Computed values

Crystal & Symmetry & System & Functional & Result & lab value \\
\hline
CdIn$_2$ & Fm$\bar{3}$m & at the lattice parameters of AuIn$_2$ & r2SCAN meta-GGA & electronic density of states near the Fermi level (within about 0.2 eV) 0.333 states/eV per atom; mean Fermi speed 13.56 10⁵ m/s & - \\
ordered Mg$_{0.75}$Zn$_{0.25}$O & Pm$\bar{3}$m & [111] axis strained uniaxially by -1.5% & rigid-ion Morse (force field) & mean atomic volume 9.3 Å3/atom & - \\
AgCu$_7$O$_4$ & R$\bar{3}$m & - & DFT (PBEsol) & calculated band-gap energy 0.29 eV & - \\
delta-Ni$_5$Ga$_3$ & - & - & DFT (PBEsol) & length of lattice vector a 6.666 angstrom; cell length b 7.423 angstrom; c-axis lattice parameter 3.695 angstrom; mass density 9.129 g cm⁻³; nearest-neighbor distance averaged over all atoms 2.435 angstrom; minimum first-shell coordination distance d$_{min}$ of Ni 2.379 angstrom & a = 6.72, b = 7.53, c = 3.77 Å (diffraction, on the paper's own axes) \\
rock-salt titanium nitride & Fm$\bar{3}$m & +3% strain along the [001] axis, no transverse cell relaxation & r2SCAN meta-GGA & electronic density of states near the Fermi level (within about 0.2 eV) 0.429 states/eV per atom; mean Fermi speed 6.979 10⁵ m/s; strain energy per atom 13.36 meV/atom; longitudinal stress in uniaxial tension (+) or compression (−) 15.13 GPa & - \\
Ca$_3$SiS & Imma & - & HSE06 hybrid DFT & calculated E$_g$^dir 1.092 eV & - \\
AuGaPAs & Pm & - & DFT (PBE) & ΔH$_f$ -0.06 eV per atom & - \\
LiVOS & P3m1 & - & HSE06 hybrid DFT & calculated band-gap energy 0.00 eV & - \\
rock-salt cesium bromide & Fm$\bar{3}$m & under 2 GPa pressure & PET-OMat-S (machine-learned potential) & mean atomic volume 44.2 Å3/atom & - \\
ordered In$_{0.5}$Ga$_{0.5}$P & P3m1 & - & PBEsol+D3 & ΔH$_f$ -0.26 eV per atom & - \\
SnGeO4 & I-4m2 & +1.2% uniaxial strain along [001] & r2SCAN meta-GGA & lowest optical phonon frequency at Γ (imaginary shown as negative) 155.8 cm^-1 & - \\
PdNi$_3$ & R$\bar{3}$m & magnetic moments reversed on every other (11$\bar{2}$0) plane & DFT (PBE) & largest local magnetic moment (spin contribution) 0.488 μB; total energy relative to the FM-initialised calculation 65.93 meV per Ni atom & - \\
TaW5 & Cmmm & at 3 GPa & DFT (PBE) & electronic density of states near the Fermi level (within about 0.2 eV) 0.410 states/eV per atom & - \\
NaCrSe2 & R-3m & +0.75% uniaxial strain along [1-100] & DFT (PBEsol) & c-axis lattice parameter 20.17 angstrom; mass density 4.781 g cm⁻³; nearest-neighbor distance averaged over all atoms 2.637 angstrom; minimum first-shell coordination distance d$_{min}$ of Cr 2.530 angstrom; d$_{max}$ from Cr to its first coordination shell 2.537 angstrom; average transverse strain -0.204 % & unstrained NaCrSe2 (R-3m): a = 3.732, c = 20.396 Å (300 K, diffraction) \\
ordered Hf$_{0.25}$Ti$_{0.75}$O$_2$ & Pmmm & [010] axis strained uniaxially by -0.8% & r2SCAN meta-GGA & strain energy per atom 1.006 meV/atom; longitudinal stress in uniaxial tension (+) or compression (−) -3.357 GPa & - \\
ordered PbS$_{0.5}$Te$_{0.5}$ & R$\bar{3}$m & under biaxial strain of +1% in the (11$\bar{2}$0) plane, other dimensions fixed & DFT (PBEsol) & calculated band-gap energy 0.41 eV & - \\